Calculated properties

Within WC, Ba4PbHf5O15 (barium lead hafnium oxide) (P4/mmm) is found to have a computed smallest direct gap of 3.532 eV. Within PBE0@PBE, ZrSnS2Se2 (C2) is found to have a computed smallest direct gap of 2.775 eV. B4 zinc oxide (-2% uniaxial strain along [1-100]) was studied in PW91, where its computed smallest direct gap equals 0.898 eV. As measured, unstrained ZnO (wurtzite, P63mc) has a band gap of 3.2 eV. Ga2AlAs3 (gallium aluminum arsenide) (Imm2) was studied in HSE06@PBE, where its computed smallest direct gap equals 1.386 eV. MgHg2SeTe2 (I-4m2) was studied in HSE06, where its computed smallest direct gap equals 0.742 eV. AlB3N2As2 (Pmm2) was studied in PBE0@PBE, where its computed smallest direct gap equals 2.362 eV. AlCuNBr (I2_12_12_1) (-1.6% biaxial strain in the (001) plane) was studied in PBE, where its computed smallest direct gap equals 1.068 eV. TiGeO4 (Cmmm) (-2% biaxial strain in the (100) plane) was studied in PBE, where its computed smallest direct gap equals 1.310 eV. GaIn5Te2Se4 (P3m1) (+1.5% uniaxial strain along [11-20]) was studied in HSE06@PBE (remark: doubtful: the gap is so narrow that the bands may be crossed or inverted), where its computed smallest direct gap equals 0.031 eV. Within optB88-vdW, Y3Na3Se5S (Cm) (at 1 GPa) is found to have a computed smallest direct gap of 2.337 eV. Within HSE06@PBE, In2GaAlP4 (indium gallium aluminum phosphide) (P-4m2) (+0.5% biaxial strain in the (001) plane) is found to have a computed smallest direct gap of 2.030 eV. Within PBE0@PBE, InGaSe2 (indium gallium selenide) (R3m) (+1.5% uniaxial strain along [1-100]) (remark: doubtful: a single step from semilocal orbitals may not be sound here) is found to have a computed smallest direct gap of 1.389 eV. Within HSE03, α-vanadium pentoxide (Pmmn) (at 2 GPa) is found to have a computed smallest direct gap of 3.236 eV. Measurements on V2O5 (Pmmn) at ambient pressure find a smallest direct gap of 2.3 eV (powder, diffuse reflectance). YScAlN3 (yttrium scandium aluminum nitride) (P3m1) (+1.5% biaxial strain in the (0001) plane) was studied in GW (G₀W₀@PBE), where its computed smallest direct gap equals 2.373 eV. Within HSE06@PBE, AlGe2TaO6 (P4/mmm) is found to have a computed smallest direct gap of 2.396 eV. Within rev-vdW-DF2, SnGe4STe4 (R3m) (+2.4% biaxial strain in the (0001) plane) is found to have a computed smallest direct gap of 0.573 eV. Y2InGaO6 (yttrium indium gallium oxide) (P-6m2) (at 2 GPa) was studied in PBEsol, where its computed smallest direct gap equals 2.708 eV. InGa4AlN6 (indium gallium aluminum nitride) (P3m1) was studied in PBEsol, where its computed smallest direct gap equals 0.886 eV. Within PBE+U, BaSnTi2O6 (barium tin titanium oxide) (P4/mmm) is found to have a computed smallest direct gap of 2.125 eV. Within HSE06, Ge7Si (Amm2) is found to have a computed smallest direct gap of 0.534 eV. Within rSCAN, YSc2In2N5 (yttrium scandium indium nitride) (R3m) is found to have a computed smallest direct gap of 1.577 eV. Within PBE, Al3PAsSb (Imm2) (on the lattice of Ga3PAsSb) is found to have a computed smallest direct gap of 1.226 eV. Within GW (G₀W₀@PBE), clausthalite (lead selenide) is found to have a computed smallest direct gap of 0.778 eV. In experiments on PbSe (Fm-3m), the smallest direct gap is 0.29 eV (rocksalt, 300 K, direct). 3C-SiC (F-43m) was studied in GW (G₀W₀@PBE), where its computed smallest direct gap equals 5.612 eV. Experimentally, it has a smallest direct gap of 6.0 eV (cubic, 300 K). WSi3O8 (C2) (+2% uniaxial strain along [001], other dimensions held) was studied in GLLB-SC, where its computed smallest direct gap equals 3.244 eV. Within HSEsol, a sheet of HfSnS4 is found to have a computed smallest direct gap of 1.762 eV. Cs2PbSnBr6 (P4/mmm) (+1.2% uniaxial strain along [100]) was studied in PBE0, where its computed smallest direct gap equals 2.444 eV. SnGe2N4 (Imma) (+1.5% biaxial strain in the (001) plane) was studied in HSE06@PBE, where its computed smallest direct gap equals 1.275 eV. CdSn2ZnO4 (cadmium tin zinc oxide) (P4mm) was studied in HSE06@PBE, where its computed smallest direct gap equals 1.717 eV. Within HSEsol, CsCuMoS4 (F-43m) is found to have a computed smallest direct gap of 2.313 eV. RbCaInP2 (rubidium calcium indium phosphide) (P-4m2) was studied in PBEsol, where its computed smallest direct gap equals 0.949 eV. LiAuTe (lithium gold telluride) (Fddd) was studied in HSE06@PBE, where its computed smallest direct gap equals 2.358 eV.